DFT results

SCAN run on orthorhombic HfNb8N9 (#44), closely spaced dopants finished: calculated widest gap in the density of states around EF = 0.460 eV, calculated HOMO-LUMO energy gap ΔEHL = 0.000 eV
SevenNet-0 (machine-learned potential) run on Pd2SnGe (Pmn21), (100) surface, 7.1 Å film finished: surface formation energy = 0.76 J/m2
PW91 run on rhombohedral Ga3AlO6 (#146) finished: calculated widest gap in the density of states around EF = 3.417 eV, calculated HOMO-LUMO energy gap ΔEHL = 3.417 eV; vs experiment: Al0.5Ga1.5O3 (alloy, monoclinic beta, C2/m): band gap 5.15 eV (film, XPS energy loss onset)
HSEsol run on hexagonal Al2SeS (#187), with +1.5% equibiaxial strain parallel to (0001) in the ordered crystal's frame finished: calculated widest gap in the density of states around EF = 1.843 eV, calculated HOMO-LUMO energy gap ΔEHL = 1.843 eV
PBEsol run on tetragonal Zn2SeTe (#115), Bi_Te, substituted fraction x = 1/8 finished: a = 4.143 Å, c lattice constant = 5.878 Å, average distance from the dopant site to its 4 nearest neighbors = 2.623 Å, change in average atomic volume = 0.400 %
SevenNet-0 (machine-learned potential) run on L12 Co3Pd finished: incompressibility = 175 GPa
PBEsol run on hexagonal germanium(II) telluride(10-10) surface (#194), 14.7-Å-thick slab (remark: doubtful) finished: DOS near EF (about ±0.2 eV) = 0.170 states/eV per atom
PBEsol run on hexagonal TiNiCd (#189), V_Ti[0], 27-site supercell finished: average outward displacement of the defect's nearest neighbors = -0.014 Å, maximum displacement of a host atom from its unrelaxed position = 0.136 Å
PBE run on Hf3TiN4 (Pm-3m), Zr substituting for Ti, 1 in 4 finished: DOS near EF (about ±0.4 eV) = 0.355 states/eV per atom
PBE run on Mg3Cd3SeTe5 (P3m1) finished: incompressibility = 36 GPa
PBEsol run on Cr4S3OBr4, sheet finished: largest atomic spin magnetic moment = 2.776 μ_B, enthalpy of mixing from the two-dimensional end members CrSBr and CrOBr of the same structure type = 70.33 meV atom⁻¹
LDA run on trigonal Al5GaN6(10-10) surface (#157), 9.4-Å-thick slab (remark: doubtful: it includes the strain energy of another functional's geometry) finished: surface formation energy = 2.72 J/m2
PBE0@PBE run on Mg2Ge, (111) film, about 11 Å thick finished: ionization energy = 3.88 eV
LDA run on rhombohedral Ge3Si3N8 (#146), Ga_Si, substituted fraction x = 1/6 (remark: doubtful: it includes the strain energy of another functional's geometry) finished: substitutional energy = 2.94 eV
r2SCAN+D3(BJ) run on hexagonal W2SSe3 (#187), I_Se (site 3 of 3), substituted fraction x = 1/18 (remark: doubtful: the moment doesn't fit the electron count, so bands are partly filled on this k-mesh) finished: total spin magnetic moment of the cell = 0.625 μ_B, largest atomic spin magnetic moment = 0.099 μ_B
rSCAN run on aluminium(111) surface, 9.2-Å-thick slab finished: E_vac − EF = 4.15 eV; vs experiment: work function 4.25 eV (fcc, (111) face)